Calculated properties

When CuInTe2 [I-42d, No. 122] is calculated with SOGGA, the average volume per atom is 29 Å^3/atom. In the lab, CuInTe2 (I-42d) shows a volume of 29.33 Å³/atom (diffraction).

When Li2TaBiO6 [R3, No. 146] (biaxially strained by +1% in the (0001) plane) is calculated with r2SCAN+rVV10, the average volume per atom is 11 Å^3/atom.

We ran vdW-DF2 on Sc6AlGaSi4 [C2/m] (+1.6% biaxial strain in the (001) plane) and found that its average volume per atom is 20 Å^3/atom.

When GaAl2N3 [P3m1, No. 156] (biaxially strained by +2% in the (0001) plane) is calculated with PBEsol, the average volume per atom is 11 Å^3/atom.

When alpha-KrF2 (pressurized to 6 GPa) is calculated with SevenNet-0+D3(BJ) (machine-learned potential), the average volume per atom is 15 Å^3/atom.

When Sr2SCl2 [R-3m] is calculated with rev-vdW-DF2, the average volume per atom is 30 Å^3/atom.

When ordered Mg0.5Zn0.5O [P-4m2, No. 115] (biaxially strained by +2% in the (001) plane) is calculated with r2SCAN, the average volume per atom is 12 Å^3/atom.

We ran revTPSS on V2CuGa [P4/mmm, No. 123] and found that its average volume per atom is 13 Å^3/atom.

When Sc2RhNi [P4/mmm] is calculated with HSE06, the average volume per atom is 16 Å^3/atom.

We ran AM05 on VOsSb [F-43m, No. 216] and found that its average volume per atom is 18 Å^3/atom.

We ran GFN1-xTB (tight binding) on ordered Sn0.125Ge0.625Si0.25 [Cmm2, No. 35] and found that its average volume per atom is 25 Å^3/atom.

When Sc3Se2S2 [C2/m, No. 12] is calculated with N12, the average volume per atom is 20 Å^3/atom.

We ran r2SCAN on Co4In3Ge [Pmmm, No. 47] and found that its average volume per atom is 14 Å^3/atom.

When MgIrZn [Amm2] is calculated with r2SCAN, the average volume per atom is 15 Å^3/atom.

When Li2Ta2SeS3 [P3m1, No. 156] is calculated with r2SCAN, the average volume per atom is 16 Å^3/atom.

When Sc4Pt4Bi3Sb [P-43m, No. 215] is calculated with PBEsol, the average volume per atom is 22 Å^3/atom.

When Ga3AlPAs3 [R3m, No. 160] (biaxially strained by -1.2% in the (11-20) plane) is calculated with r2SCAN, the average volume per atom is 22 Å^3/atom.

We ran WC on Cs2NaAsBr2Cl4 [I4/mmm] and found that its average volume per atom is 30 Å^3/atom.

We ran LDA on gahnite (ZnAl2O4) (-0.75% [110] uniaxial strain) and found that its average volume per atom is 9 Å^3/atom. When unstrained ZnAl2O4 (Fd-3m) is measured, the volume is 9.46 Å³/atom (diffraction).

We ran PET-OMat-S (machine-learned potential) on Ca2Pt3Au [R-3m] and found that its average volume per atom is 20 Å^3/atom.

When SrPtTeO6 [P312, No. 149] (biaxially strained by -4.5% in the (0001) plane) is calculated with LDA, the average volume per atom is 13 Å^3/atom.

When LiAgZn2 [Fm-3m] is calculated with HSE06, the average volume per atom is 15 Å^3/atom.

When Cr8Al3B [P422, No. 89] is calculated with MS1, the average volume per atom is 12 Å^3/atom.

We ran HSE06 on YPt2NiB [P4/mmm, No. 123] and found that its average volume per atom is 15 Å^3/atom.

We ran EAM (force field) on Zr4NiCu [I422] and found that its average volume per atom is 18 Å^3/atom.

We ran rVV10 on TaMoS3Te [P3m1, No. 156] (biaxially strained by +1% in the (0001) plane) and found that its average volume per atom is 21 Å^3/atom.

When MgAu2Al [P6_3/mmc, No. 194] is calculated with PBEsol, the average volume per atom is 18 Å^3/atom.

When NaRbK2OI2 [I4mm, No. 107] is calculated with PBEsol, the average volume per atom is 33 Å^3/atom.

We ran PBEsol+D3(BJ) on Cd2HgZnSe2S2 [Pmm2, No. 25] and found that its average volume per atom is 25 Å^3/atom.

We ran BLYP+D3 on Cs2PoI6 [I4/m] (+1.5% biaxial strain in the (001) plane) and found that its average volume per atom is 51 Å^3/atom. As measured, unstrained Cs2PoI6 (Fm-3m) has a volume of 45.52 Å³/atom (diffraction).

When Sr2AuO2I [R-3m] is calculated with vdW-DF2, the average volume per atom is 27 Å^3/atom.

We ran optB88-vdW on Ba2TeI2 [R-3m] and found that its average volume per atom is 48 Å^3/atom.